| Crystal | Space group | Method | Remark | Highest zone-center phonon frequency [cm⁻¹] | lab value |
|---|---|---|---|---|---|
| Ba2Cu2O3 | C2/m | DFT-r2SCAN | without LO-TO splitting | 765 | - |
| monoclinic CsWCl₆ | No. 15 | r²SCAN+U+rVV10 | without LO-TO splitting | 375 | - |
| Ba3Cr2WO9 | P63/mmc | r²SCAN+U | without LO-TO splitting | 817 | - |
| Li4(O2)3 | Cc | DFT-r2SCAN | has imaginary modes; without LO-TO splitting | 1188 | - |
| Na5Nd4Ge4O16F | I-4 | DFT-r2SCAN | without LO-TO splitting | 810 | - |
| tetragonal Rb₂Cu₂TiS₄ | No. 132 | DFT-r2SCAN | without LO-TO splitting | 445 | - |
| rhombohedral CaYAsSe | No. 160 | r²SCAN+rVV10 | without LO-TO splitting | 237 | - |
| tetragonal PtVO₄ | No. 109 | DFT-r2SCAN | without LO-TO splitting | 765 | - |
| NaZnHP2O7 | P-1 | DFT-r2SCAN | without LO-TO splitting | 2194 | - |
| monoclinic Ca₂CdTeO₆ | No. 14 | DFT-r2SCAN | without LO-TO splitting | 707 | - |
| monoclinic Cu₂O | No. 11 | DFT-r2SCAN | has imaginary modes; without LO-TO splitting | 635 | Cu2O (cuprite, Pn-3m): highest zone-centre phonon 605 cm⁻¹ (single crystal, infrared reflectance with Kramers-Kronig transformation) |
| Ca3C3Cl2 | Cmcm | DFT-r2SCAN | has imaginary modes; without LO-TO splitting | 1784 | - |
| orthorhombic Na₂ZnBr₄ | No. 62 | r²SCAN+rVV10 | without LO-TO splitting | 234 | - |
| orthorhombic InPO₄ | No. 62 | DFT-r2SCAN | without LO-TO splitting | 1152 | - |
| Sr3N2 | R-3 | DFT-r2SCAN | without LO-TO splitting | 411 | - |
| monoclinic SbPF₆ | No. 6 | r²SCAN+rVV10 | has imaginary modes; without LO-TO splitting | 817 | - |
| rhombohedral CdZnSeS | No. 160 | DFT-r2SCAN | without LO-TO splitting | 277 | - |
| MgSn(AsO4)2 | C2/m | DFT-r2SCAN | without LO-TO splitting | 965 | - |
| monoclinic SmNbO₄ | No. 15 | DFT-r2SCAN | without LO-TO splitting | 810 | highest zone-centre phonon 808.7 cm⁻¹ (polycrystal, Raman) |
| tetragonal K₂Li₂TiS₄ | No. 132 | DFT-r2SCAN | without LO-TO splitting | 508 | - |
| SrPdF4 | I4/mcm | DFT-r2SCAN | without LO-TO splitting | 511 | - |
| orthorhombic HfFeSi | No. 62 | DFT-r2SCAN | without LO-TO splitting | 393 | - |
| SiN2 | Pa-3 | DFT-r2SCAN | without LO-TO splitting | 1019 | - |
| monoclinic LuY₁₅O₂₄ | No. 5 | DFT-r2SCAN | without LO-TO splitting | 594 | - |